First-principles data

Experiment gives Pd5ZnSe (P4/mmm) a = 3.936, c = 6.913 Å (single crystal, 100 K, single-crystal synchrotron X-ray diffraction). Calculations on Pd5ZnSe (space group P4/mmm) with r2SCAN meta-GGA yield a lattice constant a of 3.956 Å and a lattice constant c of 6.995 Å.
Calculations on a Hg substitutional on In (site 1 of 2) in Pd12In3Sn (space group P4/mmm, tetragonal) (1/6 substitution) with r2SCAN meta-GGA yield a lattice constant a of 4.001 Å, a lattice constant c of 16.01 Å, a mean distance from the doped site to its 12 nearest neighbours of 2.843 Å and a change in volume per atom of 0.145 %.
With r2SCAN meta-GGA, we obtain for a Cs substitutional on K in ordered K0.5Na0.5C (space group Pnma, orthorhombic) (1/8 substitution) a lattice constant a of 7.494 Å, a lattice constant b of 5.487 Å, a lattice constant c of 7.635 Å, a mean distance from the doped site to its 12 nearest neighbours of 3.360 Å and a change in volume per atom of 2.651 %.
Calculations on a Ge substitutional on Sb (5-fold site) in USb2 (space group P4/nmm, tetragonal) (1/16 substitution) with DFT (PBEsol) yield a lattice constant a of 4.241 Å, a lattice constant c of 8.444 Å, a mean distance from the doped site to its 5 nearest neighbours of 3.029 Å and a change in volume per atom of -1.395 %.
Calculations on a Sr substitutional on Ca in ordered Ba0.75Ca0.25 (space group C2/m, monoclinic) (1/8 substitution) with r2SCAN meta-GGA yield a lattice constant a of 8.794 Å, a lattice constant b of 8.800 Å, a lattice constant c of 13.34 Å, a mean distance from the doped site to its 12 nearest neighbours of 4.473 Å and a change in volume per atom of 0.788 %.
With r2SCAN meta-GGA, we obtain for InAl5As5Sb (space group Pm) a lattice constant a of 5.817 Å, a lattice constant b of 4.119 Å and a lattice constant c of 12.38 Å.
Calculations on Mo substituting for Ti in Heusler TiCo2Al (space group Fm-3m) (1 in 8) with r2SCAN meta-GGA yield a lattice constant a of 5.812 Å, a mean distance from the doped site to its 8 nearest neighbours of 2.501 Å and a change in volume per atom of 0.639 %.
With HSE06 hybrid DFT, we obtain for a La substitutional on Y in fergusonite YTaO4 (space group C2/c, monoclinic) (La doping level: 12.5%) a lattice constant a of 7.000 Å, a lattice constant b of 11.03 Å, a lattice constant c of 5.062 Å, a mean distance from the doped site to its 8 nearest neighbours of 2.457 Å and a change in volume per atom of 1.595 %.
Calculations on Zn substituting for Al in Ga5AlAs5Sb (space group Pm) (1 in 4) with r2SCAN meta-GGA yield a lattice constant a of 7.049 Å, a lattice constant b of 4.047 Å, a lattice constant c of 9.963 Å, a mean distance from the doped site to its 4 nearest neighbours of 2.465 Å and a change in volume per atom of -0.221 %.
Calculations on ZrPd5Ag2 (space group I4/mmm) with r2SCAN meta-GGA yield a lattice constant a of 4.067 Å, a lattice constant c of 15.53 Å, a density of 10.85 g/cm³, a mean distance to the nearest neighbour of 2.794 Å and a shortest distance between two atoms of 2.783 Å.
Calculations on TaIrCo (space group P6_3/mmc, hexagonal) with r2SCAN meta-GGA yield a lattice constant a of 4.232 Å and a lattice constant c of 5.330 Å.
Calculations on a N substitutional on C in Ti4NbC4 (space group I4/m, tetragonal) (1/16 substitution) with r2SCAN meta-GGA yield a lattice constant a of 6.924 Å, a lattice constant c of 4.294 Å, a mean distance from the doped site to its 6 nearest neighbours of 2.152 Å and a change in volume per atom of -0.471 %.
With r2SCAN meta-GGA, we obtain for an In substitutional on Cd in K2CdAsH (space group P2_1/m, monoclinic) (1/8 substitution) a lattice constant a of 7.297 Å, a lattice constant b of 4.618 Å, a lattice constant c of 8.027 Å, a mean distance from the doped site to its nearest neighbour of 2.009 Å and a change in volume per atom of 1.105 %.
Calculations on Sr4Au3Bi (space group I4/mmm, tetragonal) with r2SCAN meta-GGA yield a lattice constant a of 5.532 Å and a lattice constant c of 15.51 Å.
Calculations on MnRuRhSi (space group F-43m, cubic) with DFT (PBEsol) yield a lattice constant a of 5.878 Å, a density of 9.387 g/cm³, a mean distance to the nearest neighbour of 2.545 Å and a mean distance from Si to its 8 nearest neighbours of 2.545 Å.
With DFT (PBEsol), we obtain for V2W (space group Fd-3m, cubic) a lattice constant a of 6.921 Å.